First-principles data

When h-BN [P63/mmc] is calculated with GW (G0W0@PBE), the theoretical direct band gap is 4.907 eV. In experiments on BN (hexagonal (layered), P63/mmc), the smallest direct gap is 6.42 eV (film, 300 K, photocurrent excitation spectroscopy). When GeBiSbTe4 [R3m] (-2% isotropic strain within the (0001) plane) is calculated with rev-vdW-DF2, the strain along the (0001) plane normal is 2.275 %.